Q: What does GGA-PBEsol give for LuCuSb2 (P4/nmm)?
A: The electron-phonon-coupling-weighted log-average phonon energy is 9.1 meV, the clean-limit London penetration depth is 42 nm, the superconducting coherence length in the clean limit is 8181 nm and the λ × mean-squared phonon energy is 58 meV².

Q: What does HSE give for MgAsS3 (C2/m)?
A: The calculated direct band gap is 3.26 eV.

In the lab, BiTaO4 (P-1) shows a band gap of 3.06 eV (powder, UV-vis diffuse reflectance).
Q: What does HSE give for BiTaO4 (C2/c)?
A: The calculated band gap is 4.13 eV.

Task: estimate the r²SCAN result for LiAlF4 (Imm2).
Answer: average volume per atom 15.9 Å3/atom

Task: estimate the HSE result for CaTh(AsO4)2 (I-4m2).
Answer: calculated direct band gap 6.06 eV

Task: estimate the r²SCAN with independent particles and HSE06's gap, at long wavelengths result for Ba2SbO4 (C2/m) (gap: HSE06, wavelength: 589, thickness: 500).
Answer: static refractive index in the independent-particle approximation 2.19 and static birefringence Δn (IPA) 0.112

Q: What does r²SCAN+rVV10 with independent particles and r²SCAN+rVV10's gap give for Ca2Cd2P2Te (R-3m)?
A: The IPA optical dielectric constant is 8.94 and the spread in the absorption edge across light polarizations is 0.11 eV.

Q: What does HSE give for AgAl2SbTe2 (I-4m2)?
A: The calculated band gap is 1.39 eV.

Task: estimate the r²SCAN+rVV10 result for RbNbOBr4 (C2).
Answer: magnetic moment per atom 0.00 μB/atom

Q: What does r²SCAN, of the electrons alone, at long wavelengths give for LiBO2 (I-42m)?
A: The refractive index anisotropy (Δn) is 0.076 and the refractive index (RI) is 1.416.

Q: What does r²SCAN give for Ti3Ni5P4 (Pm)?
A: The formation energy is -0.97 eV atom⁻¹.

Q: What does r²SCAN+rVV10 give for B2SO6 (I-42d)?
A: The formation energy is -1.97 eV atom⁻¹.

Q: What does GGA-PBEsol give for ScTiB2Cl2 (P3m1) (wavelength: 633, thickness: 10)?
A: The lowest of the three principal plasma energies is 0.58 eV, the optical reflectivity at a wavelength of 633 nm is 34 %, the Q_LSP (−ε′/ε″) at 633 nm is 0.00, the L* value is 68, the color coordinate a* is -3 and the b* component in CIE L*a*b* color space is 2.

Task: estimate the r²SCAN result for CaIn6Sn (Immm).
Answer: D_calc 6.66 g/cc, cohesive energy 2.64 eV atom⁻¹ and electronic density of states at the Fermi level N(E_F) 0.448 per eV per atom

Q: What does r²SCAN+rVV10 give for NaTlBi2S4 (P2/m)?
A: The m_h* along the heaviest direction is 0.17 m0, the energy separation to the next band at the valence band maximum is 2.13 eV, the smallest splitting between the lowest and next conduction bands near the conduction band minimum is 0.51 eV, the minimum energy spacing between the highest and second-highest valence bands near the band edge is 1.99 eV and the m*_max (electrons and holes, all directions) is 0.25 m0.

Task: estimate the r²SCAN result for KMg(CO3)F (P-6).
Answer: magnetic moment per atom 0.00 μB/atom